Calculated properties

PdSn₃ (Pmmn) / OFR2 (remark: doubtful: the k-mesh, or the interpolation on it, may be too coarse) / mean density of states in a window of roughly ±0.2 eV centred on E_F: 0.472 states/eV per atom
MgSbSe2I (C2/m) / PET-OMAD-S (machine-learned potential) / wavenumber of the lowest-lying optical phonon at the Brillouin zone centre (negative if imaginary): 37.11 cm-1
Al2B3As3Sb2 (Imm2), +3% uniaxial strain along [010] / hybrid DFT (HSE06) / mean density of states in a window of roughly ±0.2 eV centred on E_F: 0.039 states/eV per atom
LiAgMoO₄ (I4̄) / mBEEF (remark: doubtful) / conduction-band effective mass: 1.09 m_0
Sn₂Cd₂SeTe₃ (C2/m) / PET-MAD-S 1.6 (machine-learned potential) (remark: without LO-TO splitting) / highest-frequency Γ mode without LO–TO splitting: 126 cm-1
Gd2NiZn3 (Pmm2) / DFT-PBEsol / mean density of states in a window of roughly ±0.2 eV centred on E_F: 0.823 states/eV per atom / near-E_F spin polarization: 2.42 % / largest local spin magnetic moment μ_spin: 6.858 Bohr magnetons
Sc2Y2GaN5 (R-3m) / DFT-PBEsol / E_form: -1.51 eV atom⁻¹
SbAs₃Te₆ (P2₁/m) / PET-MAD-S 1.6 (machine-learned potential) / B_0: 14 GPa
Co₃Mo₂Al (P4/mmm), on the lattice of Ti3Mo2Al / DFT (r2SCAN) / mean NN distance: 2.721 angstrom / ⟨d_NN⟩ (Co site, 14-fold coordination): 2.934 angstrom
NiAl₃ (Pmmm), -0.8% biaxial strain in the (010) plane / EAM (force field) / atomic volume: 13.8 A^3/atom
KMn2S2 (I4/mmm) / PBEsol+SOC (remark: doubtful: the result may owe much to the strain of another method's geometry) / largest local spin magnetic moment μ_spin: 1.680 Bohr magnetons
Ru2Nb2C3 (C2/m) / MACE-MPA-0 (machine-learned potential) (remark: without LO-TO splitting) / highest-frequency Γ mode without LO–TO splitting: 566 cm-1
CdCl₂, ultrathin sheet / GLLB-SC (remark: doubtful) / hole effective mass (harmonic mean over directions): 1.307 m_0
Fr₃NaBrCl₃ (Amm2) / hybrid DFT (HSE06) / E_form: -1.87 eV atom⁻¹
LiZrIrSi (F-43m) / WC / c44: 98.99 GPa / VRH Poisson's ratio: 0.303 / polycrystalline longitudinal sound velocity: 5.469 km s⁻¹ / transverse acoustic velocity v_T in polycrystalline form: 2.909 km s⁻¹ / θ_D from the mean sound velocity: 395.7 K
Li₂ZnGeS₄ (C2) / hybrid DFT (HSE06) / calculated energy gap: 3.89 eV; vs experiment: Li2ZnGeS4 (β, monoclinic, Pc): band gap = 3.49 eV
Cs₃MoO₃Br₃ (R3) / AM05 (remark: doubtful: it includes the strain energy of another functional's geometry) / E_form: -1.99 eV atom⁻¹
Zr₃Mo₅ (Im3̄m) / SevenNet-l3i5 (machine-learned potential) / atomic volume: 18.0 A^3/atom
TmMn2Ge2 (I4/mmm) / PET-OMat-S (machine-learned potential) / atomic volume: 16.5 A^3/atom
YUBi₂ (P4/mmm) / PET-OMat-S (machine-learned potential) / atomic volume: 32.3 A^3/atom
MgAu₂Ga (Fm3̄m) / WC / atomic volume: 17.1 A^3/atom; vs experiment: MgAu2Ga (P63/mmc): volume = 17.91 Å³/atom (297 K, diffraction)
BiGaO2S (P4mm) / DFT (LDA) / B_0: 111 GPa
CoNiAl₂ (I4/mmm) / WC / E_form: -0.62 eV atom⁻¹
MoCu₃Se₄ (P4̄3m) / DFT (LDA) / wavenumber of the lowest-lying optical phonon at the Brillouin zone centre (negative if imaginary): 64.22 cm-1
YTaN₂O (C2/m) / DD-r2SCANH / calculated energy gap: 1.64 eV; vs experiment: YTaN2O (alloy, Pnma): band gap = 2.1 eV (diffuse reflectance)
Y₃CoGaS₇ (P6₃), spins ferromagnetic / SOGGA / largest local spin magnetic moment μ_spin: 1.557 Bohr magnetons
MgCdAgInS₄ (Cm) / DFT-PBEsol / atomic volume: 23.7 A^3/atom
ZrNiGe (Pnma), +1% uniaxial strain along [010] / DFT (r2SCAN) / maximum distance from Zr to its first-shell neighbors: 3.462 angstrom / average transverse strain: -0.337 %
cubic PbTiO₃ / hybrid DFT (HSE06) / E_onset (α = 10 μm⁻¹): 3.822 eV / R(589 nm): 21.52 % / refractive index at 589 nm: 2.731 / extinction coefficient k at 589 nm: 0.000 / refractive index at 193 nm: 2.654 / extinction coefficient k at 193 nm: 1.629; vs experiment: PbTiO3 (P4mm): refractive index = 2.668 (ceramic, at 633 nm, 300 K, ellipsometry)
HfTi2N2 (Immm) / DFT-PBEsol / atomic volume: 12.1 A^3/atom
Pt₄NiCd (P4/mmm) / DFT-PBEsol (remark: doubtful) / near-E_F spin polarization: -21.23 %
PbHg₄Se₂Te₃ (I4̄m2) / DFT (r2SCAN) / density: 7.305 g/cm3 / mean NN distance: 2.794 angstrom / length of lattice vector a: 4.594 angstrom / lattice parameter c: 33.40 angstrom / ⟨d_NN⟩ (Hg site, 4-fold coordination): 2.775 angstrom